Simulation summary

r2SCAN gives Ta2W5 (space group R-3m) a unit-cell parameter a of 4.519 Å, a lattice parameter c of 19.46 Å, a ρ_calc of 18.54 g/cm³ and an average nearest-neighbour interatomic distance of 2.735 Å.

HSE06+D3 predicts that CS14 (space group R-3m) (under 1.5 GPa pressure) has a lowest q = 0 optical phonon frequency ν_opt (minus sign if imaginary) of 31.41 1/cm.

TM predicts that Fe3Rh2PdNi6 (space group Pmm2) has a total magnetic moment per atom of 1.22 Bohr magnetons per atom.

MACE-MPA-0 (machine-learned potential) gives rutile titanium(IV) oxide a formation enthalpy of -3.18 eV/atom. Experimentally, it has a formation enthalpy of -912 kJ/mol (rutile, 298 K).

r2SCAN predicts that Fe6OF11 (space group Amm2) has a total magnetic moment per atom of 0.02 Bohr magnetons per atom.

PBEsol gives K2TiBr4I2 (space group C2/m) (under 6 GPa pressure) (remark: doubtful) a CBM effective mass of 0.85 m_0.

r2SCAN gives SrLa2SnO6 (space group R-3) a bulk modulus of 99 GPa.

HSE06 predicts that Sn4CdTe5 (space group I4) (lattice parameters set to Sn4GeTe5 values) has a theoretical VBM–CBM gap of 0.00 eV.

PET-OMat-S (machine-learned potential) predicts that ZrCoSi3 (space group Cmmm) has a formation enthalpy of -0.63 eV/atom.

r2SCAN predicts that Ag5BiO5 (space group C2/m) has a shortest center-to-vertex distance in the O coordination polyhedron of 2.112 Å and a longest O bond length in the first coordination shell of 2.415 Å.

PET-OMat-S (machine-learned potential) gives Au3Mg4 (space group I4/mmm) (+3.6% biaxial strain in the (110) plane) a V/N of 19.9 Å3/atom.

SCAN gives Y2Pb (space group P4/nmm) (lattice parameters set to Y2Sb values) a theoretical VBM–CBM gap of 0.00 eV.

BEEF-vdW gives Ag2CO3 (disilver carbonate) (space group P2_1/m) (uniaxial strain ∥ [100]: +1.5%) a V/N of 14.2 Å3/atom. As measured, unstrained Ag2CO3 (P21/m) has a volume of 12.57 Å³/atom (diffraction).

vdW-DF3-opt2 gives Sc6As4TeS (space group C2/m) (+2% uniaxial strain along [001]) a theoretical VBM–CBM gap of 0.00 eV.

PBEsol+D3 predicts that MgCd2Te3 (space group Cm) (lattice parameters set to MgZn2Te3 values) has a theoretical minimum direct band gap of 1.612 eV.

PBEsol gives HfCr2N (space group Amm2) a mean density of states in a window of roughly ±0.4 eV centred on EF of 1.003 states/eV per atom, a spin polarization near the Fermi level of -2.14 %, a maximum local spin moment of 0.397 μB and an E − E(Cmmm ordering) of 199.5 meV/atom.